Calculated properties

CdSe (Fm-3m) / HSE06 / calculated bandgap energy: 0.35 eV [experiment: CdSe (P63mc): band gap = 1.74 eV (300 K)]
Li4Fe3GaO8 (P-4m2, #115), transition: Néel / HSE06 fit to orders / mean-field Néel temperature T_N from HSE06 energy mapping: 652 K / Weiss temperature θ from exchange constants fitted to HSE06 spin-configuration energies: -572 K
MnZnGe (P4/nmm) / r²SCAN / mass density: 6.87 g cm⁻³ / ΔE vs. competing phases: 39 meV/atom / cohesive energy (E_coh): 2.93 eV/atom / density of states at the Fermi energy: 0.48 per eV per atom
Cd2MnTe3 (P3m1, #156) / HSE06 / calculated bandgap energy: 1.94 eV
CaAg4Al2 (I4/mmm) / r²SCAN / V/N: 18.5 Å³ per atom
elpasolite Rb2NaYF6 / G0W0 with the Bethe-Salpeter equation (from r²SCAN) / calculated optical energy gap from BSE on top of G0W0: 9.67 eV / G0W0-BSE energy of the first direct exciton: 9.67 eV / calculated exciton binding energy E_b accounted for in the optical band gap: 1.49 eV
CrTiTe4 (C2/m, #12) / r²SCAN (remark: the magnetic order is undecided) / largest atomic magnetic moment: 2.98 Bohr magnetons / volume magnetization μ_0M: 0.18 T / spin polarization ratio at the Fermi energy (absolute value): 34 % / ferromagnetic stabilization energy relative to the lowest competing magnetic order: 0.0 meV per magnetic atom
Sc2Fe3Al (P63/mmc), (10-10) surface / r²SCAN / surface energy σ: 1.87 J/m^2
TlScS2 (P63/mmc, #194) / HSE06 / calculated smallest direct gap: 2.68 eV / calculated band gap including spin-orbit coupling: 1.27 eV [experiment: band gap = 1.51 eV (optical)]
B2 MgAu (Pm-3m, #221), (111)-oriented surface / r²SCAN / surface energy σ: 1.06 J/m^2
strontium zirconium selenide (Pnma, #62) / HSE06 / calculated smallest direct gap: 0.83 eV
Mg2SnS4 (Pnma, #62) / r²SCAN / mass density: 3.21 g cm⁻³ / ΔE vs. competing phases: 10 meV/atom / cohesive energy (E_coh): 3.80 eV/atom [experiment: density = 3.237 g/cm³ (orthorhombic, single crystal, calculated from X-ray cell)]
Cu2ZnSe2S (Cmc21) / r²SCAN / modulus of elasticity in shear: 17 GPa / modulus of elasticity: 46.3 GPa
ThMnCo4 (P-6m2, #187) / r²SCAN / modulus of elasticity in shear: 30 GPa / modulus of elasticity: 84 GPa
silver diphosphide (P21/c, #14) / r²SCAN / magnetization M: 0.00 μB/atom
(NH4)2Cu(C2O4)2 (P21/c, #14) / HSE06 / calculated bandgap energy: 4.27 eV
Li3CuV4O12 (C2), (010) surface / r²SCAN / surface energy σ: 0.52 J/m^2
Tm4Ni2C5 (Pmm2, #25) / r²SCAN / mass density: 9.61 g cm⁻³ / ΔE vs. competing phases: -29 meV/atom / density of states at the Fermi energy: 0.21 per eV per atom
Ba3FeSbO7 (Cmcm, #63) / r²SCAN / modulus of elasticity in shear: 57 GPa / modulus of elasticity: 146 GPa
α-divanadium pentoxide (Pmmn, #59) / r²SCAN+U / ΔH_f: -2.29 eV/atom [experiment: formation enthalpy = -373 kcal/mol (298 K)]
Ca2OI2 (Ibam, #72) / the RPA on formation and cohesion (on r²SCAN's orbitals) / RPA cohesive energy: 3.92 eV/atom / RPA energy of formation ΔE_f: -2.34 eV/atom
corundum-type Mg4Nb2O9 / G₀W₀@r²SCAN (with r²SCAN's spin-orbit coupling added) / calculated lowest direct energy gap at the G0W0 level including spin–orbit interaction: 6.07 eV / calculated E_g,dir − E_g (G0W0+SOC): 0.00 eV
CsCl-type DyZn / r²SCAN / V/N: 22.3 Å³ per atom
Ag3SbO4 (P-3m1, #164) / r²SCAN / ΔH_f: -0.62 eV/atom